DFT results

PBE run on PbSnSeTe(11-20) slab (space group R3m, No. 160), film thickness 4.5 Å finished: calculated energy gap = 1.12 eV
PBEsol run on Cd2SeTe (space group R3m), (11-20) surface, 8.9 Å film finished: E_surf = 0.27 J/m2
PBEsol run on ilmenite CdSnO3(0001) slab (space group R-3, No. 148), film thickness 20.0 Å finished: calculated energy gap = 1.30 eV [experimental value: bulk CdSnO3 (ilmenite, R-3): band gap = 3.07 eV]
PBEsol run on wurtzite AlAs(11-20) slab (space group P6_3mc, No. 186), film thickness 8.1 Å (remark: doubtful: it includes the strain energy of another functional's geometry) finished: E_surf = 0.72 J/m2
PBE+D3(BJ) run on MoSSe (space group P3m1, No. 156), Br-on-Se substitution (site 3 of 4), 25% Br substitution finished: calculated energy gap between occupied and unoccupied states = 0.000 eV
PBE run on Co(001) slab (space group Fm-3m, No. 225), film thickness 5.2 Å finished: electron work function = 4.72 eV [experimental value: Co (fcc, Fm-3m): work function = 5 eV]
LAK run on Sc2SeS2, sheet finished: VBM depth below vacuum = 6.90 eV
PBEsol run on tetragonal Zn3P2, Si-on-P substitution (site 3 of 3), on 1 of 16 sublattice sites finished: a = 7.963 Å, c-axis length = 11.29 Å, avg. dopant–NN distance (6 neighbors) = 2.423 Å, volume change per atom = 0.035 %
mBJ run on HfTiN2F2 (space group Pm, No. 6), O-on-F substitution (next to 2 Hf and 1 Ti), on 1 of 8 sublattice sites finished: calculated widest band gap in the vicinity of the Fermi level = 2.209 eV, calculated energy gap between occupied and unoccupied states = 0.000 eV
PBE+D3(BJ) run on tungsten molybdenum rhenium selenide WMo2ReSe8 (space group Pmm2, No. 25), neutral Re-on-Mo antisite (site 1 of 2), 24-atom host supercell finished: electronic DOS in a window of about ±0.4 eV centered on the Fermi energy = 0.344 states/eV per atom
PBEsol run on Mo2GaC MAX phase (space group P6_3/mmc, No. 194), neutral N interstitial defect, 32-atom host supercell finished: electronic DOS in a window of about ±0.4 eV centered on the Fermi energy = 0.531 states/eV per atom
PBEsol run on Ba2GeSi, (010) film, around 8 Å in thickness, indices relative to the ordered structure's axes, outermost Si exchanged for As finished: electron work function = 3.17 eV
LDA run on Hf2ZrCN2 (space group P3m1), neutral N interstitial, 24-atom cell finished: electronic DOS in a window of about ±0.4 eV centered on the Fermi energy = 0.231 states/eV per atom
WC run on vanadium tungsten silicide VW2Si6 (space group Fmmm, No. 69), (001) face, film thickness 6.8 Å finished: calculated energy gap = 0.00 eV
PBE run on titanium zinc silicide Ti2ZnSi (space group Pmmm, No. 47), (110) face, film thickness 6.8 Å finished: electronic DOS in a window of about ±0.2 eV centered on the Fermi energy = 1.207 states/eV per atom
r²SCAN run on SrZn2AsSb (space group P3m1) finished: electronic DOS in a window of about ±0.2 eV centered on the Fermi energy = 0.018 states/eV per atom
PBEsol run on silver iron arsenide AgFeAs (space group P4/nmm, No. 129), (001) face, film thickness 12.2 Å (remark: doubtful) finished: electron work function = 3.64 eV
PBEsol run on TlInBi2 intermetallic (space group Pmma, No. 51) (remark: doubtful) finished: electronic DOS in a window of about ±0.2 eV centered on the Fermi energy = 0.435 states/eV per atom
PBEsol run on GeSi2N4(010) slab (space group P2_1/m, No. 11), film thickness 7.5 Å (remark: doubtful: it includes the strain energy of another functional's geometry) finished: E_surf = 2.63 J/m2
r²SCAN run on In2AlP2Sb (space group I-4m2, No. 119), Pb-on-In substitution, on 1 of 10 sublattice sites finished: a = 4.234 Å, c-axis length = 18.00 Å, avg. dopant–NN distance (4 neighbors) = 2.816 Å, volume change per atom = 1.497 %
LDA run on YNbO4 (space group P2/c), (001) surface, 5.3 Å film finished: electron affinity χ = 3.80 eV
PBEsol run on Pb5Se4Te (space group R-3m, No. 166) finished: stiffness matrix element C33 = 73.74 GPa, stiffness matrix element C44 = 47.50 GPa, Poisson's ratio νH in the Hill approximation = 0.260, longitudinal wave speed cL in a polycrystal = 3.301 km/s, shear sound speed (polycrystalline) = 1.879 km/s, Debye temperature derived from elastic moduli = 201.6 K
MACE-MPA-0 (machine-learned potential) run on lead ruthenium iron oxide Pb2RuFeO6 (space group Fm-3m, No. 225) (remark: not the ground state) finished: Voigt–Reuss–Hill shear modulus = 55.54 GPa, isotropic Young's modulus in the Voigt–Reuss–Hill (VRH) scheme = 149.8 GPa, stiffness matrix element C11 = 241.3 GPa, stiffness matrix element C12 = 126.8 GPa, stiffness matrix element C44 = 54.44 GPa, highest Γ-point phonon frequency of the simulation cell = 701.6 cm-1
r2SCAN+D4 run on cadmium telluride CdTe, (110) face, film thickness 11.7 Å finished: calculated smallest valence-to-conduction band gap at the same k-point = 1.749 eV [experimental value: bulk CdTe (zincblende, F-43m): band gap = 1.49 eV (298 K, direct)]
HSE06+D3(BJ)-ATM run on zinc cadmium oxide ZnCd3O4 (space group P-43m, No. 215), neutral Cd-site vacancy, 32-atom host supercell finished: calculated widest band gap in the vicinity of the Fermi level = 0.676 eV, calculated energy gap between occupied and unoccupied states = 0.000 eV, total magnetization of the cell = 2 μ_B, largest local spin magnetic moment μ_spin = 0.387 μ_B [experimental value: undoped ZnCd3O4 (alloy, Fm-3m): optical gap = 2.8 eV]
PBE run on Fe2CoNi2 intermetallic (space group Cm, No. 8) finished: near-EF spin polarization = -56.20 %, largest local spin magnetic moment μ_spin = 2.664 μ_B
rVV10 run on Ga2TeSe (space group R3m, No. 160) finished: atomic volume = 28.5 A^3/atom
PBE run on WSiC2 (space group R3m), B substituting for Si, 1 in 7 (remark: doubtful: it includes the strain energy of another functional's geometry) finished: substitution energy = 1.22 eV
LDA run on scandium indium aluminum oxide ScInAl2O6 (space group R3, No. 146) finished: formation enthalpy = -3.13 eV per atom
r²SCAN run on C14 HfAl2 (space group P6_3/mmc, No. 194), neutral Hf-site vacancy, 36-atom host supercell finished: average outward displacement of the defect's nearest neighbors = 0.013 Å, largest displacement of a host atom = 0.075 Å
r²SCAN run on CSi3 (space group P3m1) finished: electronic DOS in a window of about ±0.4 eV centered on the Fermi energy = 0.172 states/eV per atom
PET-OMat-S (machine-learned potential) run on half-Heusler YPtBi, neutral Bi-site vacancy, 24-atom supercell, elemental reference states finished: formation energy E_f = 2.94 eV